Simulation summary

## Ta2Mo2C3 (C2/m)
r2SCAN results
lattice constant a: 10.28 Å
lattice constant b: 3.095 Å
lattice constant c: 5.356 Å
density: 11.74 g/cm³
mean distance to the nearest neighbour: 2.132 Å
β of the conventional cell: 101.7 °

## tetragonal ordered Mg0.125Cd0.75Zn0.125S (P-42m)
optB88-vdW results
calculated widest gap near the Fermi level: 1.524 eV
calculated gap between filled and empty levels: 1.524 eV

## In4PAsSb2 (P-4m2), neutral As-on-P antisite, 32-atom cell
r2SCAN results
calculated gap between filled and empty levels: 0.000 eV

## hexagonal CaMg3Cu3 (P63/m)
PBEsol results
calculated band gap: 0.00 eV

## trigonal VMo3Ga2C2 (11-20) surface (P3m1), 7.5 Å thick film
PBEsol results
density of states within about 0.2 eV of the Fermi level: 0.753 states/eV per atom

## Zr6CuAs2 (P-62m), (10-10) surface, 6.4 Å film
HSE06 results
remark: doubtful: it includes the strain energy of another functional's geometry
surface energy: 1.83 J/m²

## tetragonal BaCu2O2 (I41/amd), Ti_{Ba} center, Ti doping level: 25%
PBEsol results
calculated widest gap near the Fermi level: 0.359 eV
calculated gap between filled and empty levels: 0.000 eV

## rhombohedral BiFeO3, Ag_{Fe} center, 1/8 substitution
r2SCAN results
net spin moment of the cell: 3 μB
largest spin moment on one atom: 3.884 μB

## tetragonal SrMn2C2 (I4/mmm)
r2SCAN results
formation energy: -0.12 eV per atom

## tetragonal MnCuO2 (I4122)
LDA+U results
remark: doubtful: it includes the strain energy of another functional's geometry
energy of mixing from CuO and MnO in the P42/mmc structure: -119.8 meV/atom

## rhombohedral Li2SiTeO6 (R3), neutral Va_{Si} center, 70 atoms per supercell
PBEsol results
remark: doubtful: the cell isn't fully relaxed
net spin moment of the cell: 4 μB
largest spin moment on one atom: 0.518 μB

## tetragonal In5AlP4As2 (P-4m2), Ga_{In} center (next to 4 As), 1/20 substitution
r2SCAN+SOC results
remark: doubtful: it includes the strain energy of another functional's geometry
substitution energy: -0.13 eV

## pilsenite (Bi4Te3) (R-3m)
r2SCAN results
lattice constant a: 4.469 Å
lattice constant c: 43.65 Å
experiment: a = 4.446, c = 41.94 Å (pilsenite, X-ray diffraction)

## Cu3ScIn2O6 (C2/m)
PBEsol results
transverse speed of sound in a polycrystal: 2.544 km/s
elastic Debye temperature: 360.4 K

## orthorhombic ordered Cd0.2Zn0.8S (100) surface (Imm2), 7.7 Å thick film
Stillinger-Weber (force field) results
surface energy: 1.12 J/m²

## trigonal CdZn5S4Te2 (P3m1), neutral Va_{S} center (site 2 of 4), 36 atoms per supercell
HSE06 results
calculated widest gap near the Fermi level: 0.963 eV
calculated gap between filled and empty levels: 0.963 eV

## tetragonal Fe2CoPt (100) surface (I-4m2), 7.2 Å thick film
BEEF-vdW results
density of states within about 0.2 eV of the Fermi level: 0.995 states/eV per atom
spin polarisation near the Fermi level: -65.69 %
largest spin moment on one atom: 2.972 μB

## cubic CuBC4N4 (P-43m), Re_{Cu} center, 1/4 substitution
PBEsol+U results
net spin moment of the cell: 1.999 μB
largest spin moment on one atom: 0.880 μB

## rhombohedral SrZnO2 (R-3m)
PBEsol results
calculated band gap: 2.38 eV
experiment: SrZnO2 (Pnma): band gap = 3.95 eV (nanostructure, optical absorption edge)

## tetragonal TiPtNiZn (I-4m2), Ta_{Ti} center, 1/8 substitution
r2SCAN+SOC results
remark: doubtful: it includes the strain energy of another functional's geometry
substitution energy: 1.07 eV

## La3Rh2AgIn3 (P-62m)
PET-MAD-S 1.6 (machine-learned potential) results
elastic constant C44: 41.53 GPa
Poisson's ratio (Hill average): 0.322
longitudinal speed of sound in a polycrystal: 3.729 km/s
transverse speed of sound in a polycrystal: 1.911 km/s
elastic Debye temperature: 221.4 K

## Pt5Ni (Pm)
PBEsol+SOC results
calculated band gap: 0.00 eV

## orthorhombic LaAsS (010) surface (Pnma), 3.9 Å thick film
PBEsol results
surface energy: 0.75 J/m²

## monoclinic SrGeP2O8 (C2/c), neutral H_{i} center, 48 atoms per supercell
PBEsol results
net spin moment of the cell: 1 μB
largest spin moment on one atom: 0.245 μB

## RuO2 (Pa-3), S substituting for O, 1 in 32
PBEsol results
substitution energy: 2.40 eV

## tetragonal MgS (P42/mnm)
SOGGA results
volume: 23.4 Å³ per atom
experiment: MgS (Fm-3m): volume = 17.61 Å³/atom (diffraction)

## tetragonal CrP (I41md)
PBEsol results
density of states within about 0.2 eV of the Fermi level: 0.963 states/eV per atom
mean Fermi velocity: 2.294 10⁵ m/s

## HgZn3S3Se (P3m1)
r2SCAN results
formation energy: -0.74 eV per atom

## tetragonal Ca2Pd4InSb3 (P-4m2), neutral Ca_{Pd} center (site 2 of 3), vs. pure elements, 30 atoms/cell
BEEF-vdW results
remark: doubtful: it includes the strain energy of another functional's geometry
formation energy: 0.79 eV

## tetragonal LaSc2Ga2 (I4/mmm), neutral Va_{Sc} center, vs. pure elements, 25 atoms/cell
HSE06 results
remark: doubtful: it includes the strain energy of another functional's geometry
formation energy: 2.09 eV

## trigonal Ta2MoCo8Ni (P3m1), neutral Va_{Co} center (next to 12 Co, 3 Mo and 1 Ta), 36 atoms per supercell
r2SCAN+rVV10 results
density of states within about 0.4 eV of the Fermi level: 1.071 states/eV per atom
spin polarisation near the Fermi level: -16.67 %
net spin moment of the cell: 37.76 μB
largest spin moment on one atom: 1.776 μB

## CsRbTlSb (Imm2), (010) surface, 9.3 Å film
r2SCAN results
electron affinity: 1.96 eV